Calculated properties

LaInS2 [R-3m]
functional: WC
electron band mass: 1.27 m_0

In2AlN3 [P3m1], (0001) in-plane biaxial strain of -3%
functional: hybrid DFT (HSE06)
calculated VBM–CBM gap: 1.29 eV

GeS2 [Fdd2]
functional: DFT (r2SCAN)
average volume per atom: 28.0 Å³ per atom
lab value: volume 24.82 Å³/atom (diffraction)

Ag2ZnSiO4 [Pc], +3% biaxial strain in the (001) plane, other dimensions held
functional: revPBE0
calculated VBM–CBM gap: 3.01 eV

RuOF [P3m1]
functional: DFT (LDA)
net magnetization: 0.16 μB per atom

TaMo [Cmme]
functional: PET-OMat-S (machine-learned potential)
average volume per atom: 16.9 Å³ per atom

Fr3CsPt2H4 [Amm2]
functional: hybrid DFT (HSE06)
calculated VBM–CBM gap: 2.07 eV

CaSnF6 [Fm-3m], at 4 GPa
functional: DFT-PBEsol
average volume per atom: 17.7 Å³ per atom

GaAl4N5 [Immm], +3% uniaxial strain along [010]
functional: hybrid DFT (HSE06)
calculated Eg (direct): 5.059 eV

CsSrCO3F [P-6m2]
functional: SevenNet-l3i5 (machine-learned potential)
average volume per atom: 18.2 Å³ per atom

Cd2Zn3Se2Te3 [R3m]
functional: Stillinger-Weber (force field)
average volume per atom: 28.1 Å³ per atom

Ba2PtH4 [I4/mmm]
functional: BEEF-vdW
remark: without LO-TO splitting
highest-frequency Γ mode without LO–TO splitting: 1936 cm^-1

MoAu2 [C2/c]
functional: r2SCAN+rVV10
heat of formation: 0.34 eV per atom

VMoIrCu [Pmmm]
functional: HSEsol
average volume per atom: 13.1 Å³ per atom

RbAg2RhF6 [R-3]
functional: MS2
remark: doubtful: it includes the strain energy of another functional's geometry
heat of formation: -1.60 eV per atom

Y3NbRu4 [P4/mmm]
functional: DFT (r2SCAN)
remark: doubtful
near-Fermi-level density of states (DOS, window half-width ≈ 0.2 eV): 0.396 states/eV per atom

Co2TaSi2 [I4/mmm]
functional: RPA@r2SCAN
heat of formation: -0.36 eV per atom

In7As2Sb5 [R3m], [11-20] axis strained uniaxially by -0.75%
functional: DFT-PBEsol
lattice constant a: 4.531 Å
length of lattice vector c: 77.62 Å
calculated density: 5.671 g/cc
mean nearest-neighbour distance: 2.737 Å
shortest Sb–X distance (X in the first shell): 2.792 Å
longest Sb–X distance (X = first-shell neighbor): 2.834 Å

cubic BaFeO3 [Pm-3m]
functional: SCAN+rVV10
near-Fermi-level density of states (DOS, window half-width ≈ 0.4 eV): 0.175 states/eV per atom
spin polarization P close to the Fermi level: 22.33 %
largest local spin magnetic moment μ_spin: 3.443 Bohr magnetons

Mg4ZnS4Te [I-4]
functional: MACE-MPA-0 (machine-learned potential)
average volume per atom: 24.4 Å³ per atom

rock-salt cadmium monosulfide, [111] axis strained uniaxially by +1%
functional: DFT-PBEsol
average volume per atom: 19.8 Å³ per atom
lab value: unstrained CdS (F-43m): volume 24.81 Å³/atom (diffraction)

Ba4SrO5 [I4/m], +1.12% shear, axes [110] and [001]
functional: r2SCAN+D4
εs: 48.9

LiZrRhGe [F-43m]
functional: PET-MAD-S 1.6 (machine-learned potential)
G_Hill: 40.15 GPa
VRH-averaged elastic modulus E: 109.1 GPa
C11: 152.3 GPa
C12: 117.0 GPa
C44: 68.94 GPa
Poisson's ratio (Voigt–Reuss–Hill average): 0.359

VMoCu2Al2 [P4mm]
functional: PET-MAD-S 1.6 (machine-learned potential)
frequency of the highest optical mode at Γ in the computed cell: 334.2 cm^-1
mixing energy relative to VCuAl and MoCuAl in the P4/nmm structure: -11.60 meV per atom

Ba4Zn2SbAsBi2 [Cm]
functional: optB88-vdW
remark: doubtful: it includes the strain energy of another functional's geometry
heat of formation: -0.88 eV per atom

WSeTe [P-3m1]
functional: rVV10
softest optical mode frequency at q = 0 (negative if unstable): 15.59 cm^-1

Li3BrICl [Cc], (100) in-plane biaxial strain of -0.75%
functional: GW (G0W0@r2SCAN)
calculated VBM–CBM gap: 7.01 eV

ZnSiAs2 (zinc silicon diarsenide) [R3m], +2% equibiaxial strain in (11-20), other strain components zero
functional: DFT (r2SCAN)
near-Fermi-level density of states (DOS, window half-width ≈ 0.2 eV): 0.104 states/eV per atom
strain-induced change in total energy: 8.257 meV per atom
half-trace of the in-plane stress tensor (compression negative): 2.909 GPa

InGaAlAs3 [Cm]
functional: PET-OMAD-S+D3(BJ) (machine-learned potential)
heat of formation: -0.24 eV per atom

Ti4BN3 [Pm-3m]
functional: DFT (LDA)
remark: without LO-TO splitting
highest-frequency Γ mode without LO–TO splitting: 680 cm^-1

InAl3Sb4 [Amm2]
functional: hybrid DFT (HSE06)
calculated VBM–CBM gap: 1.46 eV

Cd3Pt4Cu [I4/mmm]
functional: DFT (r2SCAN)
remark: without LO-TO splitting
highest-frequency Γ mode without LO–TO splitting: 192 cm^-1